{"compound": "Ca₄PBiO", "space_group": "I4mm", "method": "r2SCAN meta-GGA", "hole mass (harmonic mean over directions) [m_e]": 0.333, "shear modulus (Hill average) [GPa]": 38.34, "Young's modulus (Hill average) [GPa]": 92.65, "elastic constant C11 [GPa]": 112.5, "elastic constant C12 [GPa]": 29.88}
{"compound": "WMoN₂Br₂", "space_group": "P6̄m2", "method": "MACE-MPA-0 (machine-learned potential)", "volume [Å³/atom]": 18.0}
{"compound": "MgMn₇O₁₂", "space_group": "R3̄", "method": "PBE+U", "formation energy [eV/atom]": -2.01}
{"compound": "TiVSi₄", "space_group": "Amm2", "system": "on the lattice of TiNbSi4", "method": "GGA-PBE", "calculated band gap [eV]": 0.00}
{"compound": "W₂Se₃Te", "space_group": "Imm2", "system": "-2.4% biaxial strain in the (010) plane", "method": "PBE+D3(BJ)", "volume [Å³/atom]": 20.3}
{"compound": "ferrous selenide", "space_group": "Pnma", "method": "DFT-LDA", "density of states within about 0.2 eV of the Fermi level [states/eV per atom]": 0.872}
{"compound": "SiO2", "space_group": "P6222", "system": "+4.5% uniaxial strain along [1-100]", "method": "GGA-PBEsol", "volume [Å³/atom]": 14.2, "experimental value": "unstrained SiO2 (P6222): volume = 13.23 Å³/atom (diffraction)"}
{"compound": "hexagonal WSi2", "space_group": "P6222", "method": "GGA-PBE", "bulk modulus [GPa]": 221, "experimental value": "WSi2 (I4/mmm): bulk modulus = 222 GPa"}